First-principles data

Within optB88-vdW, PbSiP2 (space group R3m) (-1.6% biaxial strain in the (0001) plane) (remark: doubtful: the gap is so narrow that the bands may be crossed or inverted) is found to have a computed bandgap energy of 0.1 eV. Within DFT (PBE), a sheet of BiSbSTe2 is found to have an electron affinity (EA) of 4.3 eV. TaNb<sub>3</sub>P<sub>4</sub> (space group Pmm2, No. 25) was studied in DFT (PBE), where its mean atomic volume equals 16 A^3/atom. A 2D form of TiPtS<sub>3</sub>Se was studied in DFT (r2SCAN) (remark: doubtful), where its ionization potential equals 6.3 eV. Within HSE06@PBE, Al3As2Sb (space group I-4m2) (-1.5% uniaxial strain along [001]) is found to have a computed direct band gap of 1.903 eV. Ta<sub>2</sub>V<sub>2</sub>CN<sub>3</sub> (space group C2/m, No. 12) was studied in DFT (PBE), where its electronic density of states near the Fermi level (within about 0.2 eV) equals 0.440 states/eV per atom. Within GFN1-xTB (tight binding), SiGe15 (space group P3m1) is found to have a mean atomic volume of 24 A^3/atom. Within DFT (PBEsol), NiAs-type nickel monoselenide is found to have an electronic density of states near the Fermi level (within about 0.2 eV) of 0.621 states/eV per atom, a mean Fermi velocity ⟨v<sub>F</sub>⟩ of 4.495 10⁵ m/s, an orientationally averaged unscreened plasma frequency of 5.370 eV, an intraband plasma energy for polarisation parallel to the basal plane of 4.787 eV, an intraband plasma frequency ω<sub>p</sub> (E ∥ c) of 6.379 eV and a directionally averaged resistivity–mean free path product of 8.433 10⁻¹⁶ Ω m². Within SevenNet-0 (machine-learned potential), LiScTe<sub>2</sub> (space group R3m, No. 160) is found to have a mean atomic volume of 34 A^3/atom. YScInN<sub>3</sub> (space group P3m1, No. 156) was studied in DFT (PBE) (remark: doubtful), where its harmonic mean of the directional hole effective masses equals 0.427 m0. Fe<sub>3</sub>NiSb<sub>4</sub> (space group P2/m, No. 10) was studied in DFT (PBEsol) (remark: doubtful), where its computed bandgap energy equals 0.0 eV. Within PBE+D3(BJ), MgO (space group Fm-3m) (+1.5% uniaxial strain along [110]) is found to have a computed bandgap energy of 4.6 eV. Measurements on unstrained MgO (Fm-3m) find a band gap of 7.6 eV. Within PET-MAD-S 1.6 (machine-learned potential), Ba<sub>2</sub>PbSn<sub>3</sub>O<sub>9</sub> (space group P4/mmm, No. 123) (pressurized to 5 GPa) is found to have a mean atomic volume of 14 A^3/atom. Within PET-OMat-S (machine-learned potential), hcp lutecium (remark: without LO-TO splitting) is found to have a highest phonon wavenumber at q = 0 (without LO–TO splitting) of 114 cm⁻¹. Within MACE-MPA-0 (machine-learned potential), indium mononitride is found to have a mean atomic volume of 16 A^3/atom. When it is measured, the volume is 15.39 Å³/atom (diffraction). HfWSe<sub>2</sub>Te<sub>2</sub> (space group P3m1, No. 156) was studied in r2SCAN+rVV10, where its theoretical density equals 8.463 g/cc, its mean distance to the closest neighbouring atom equals 2.669 Å, its lattice parameter a equals 3.660 Å, its unit cell dimension c equals 13.11 Å and its mean W-site bond distance (CN = 6) equals 2.666 Å. Within hybrid DFT (HSE06), a 2D form of diarsenic tritelluride is found to have a computed bandgap energy of 1.0 eV. RuCo (space group P3m1, No. 156) (+2% (0001) biaxial strain) was studied in DFT (PBEsol), where its lattice strain perpendicular to the (0001) planes equals -1.289 %. Within DFT-LDA, SnZrS<sub>2</sub>Se<sub>2</sub> (space group P2/m, No. 10) (remark: doubtful: it includes the strain energy of another functional's geometry) is found to have a formation energy from the elements of -0.9 eV atom⁻¹. beta-Ga2O3 (space group C2/m) (+3% biaxial strain in the (100) plane) was studied in DFT (PBEsol), where its lattice parameter a equals 11.91 Å, its lattice parameter b equals 3.142 Å, its unit cell dimension c equals 5.988 Å, its theoretical density equals 5.754 g/cc, its mean distance to the closest neighbouring atom equals 1.875 Å and its shortest bond length from Ga to its first coordination sphere equals 1.856 Å. Experiment gives Ga2O3 (C2/m) a = 4.982, c = 13.433 Å (298 K, on the paper's own axes). Experiment gives unstrained Ga2O3 (β, C2/m) a density of 5.88 g/cm³ (X-ray density). Within DFT (PBE), InTaSe<sub>4</sub> (space group Cmmm, No. 65) is found to have a formation energy from the elements of -0.5 eV atom⁻¹. Within DFT (PBEsol), tetragonal La<sub>4</sub>Co<sub>3</sub>O<sub>10</sub> (remark: doubtful) is found to have a magnetic moment of 0.2 μB per atom. HfSiO4 (space group P63mc) was studied in r2SCANh, where its computed bandgap energy equals 6.2 eV. Experimentally, HfSiO4 (amorphous) has a band gap of 6.0 eV. ScIn2AlO6 (space group Cm) (+1% uniaxial strain along [100], other dimensions held) was studied in MACE-MPA-0 (machine-learned potential), where its strain energy per atom equals 0.645 meV per atom and its uniaxial normal stress (compression negative) equals 1.573 GPa.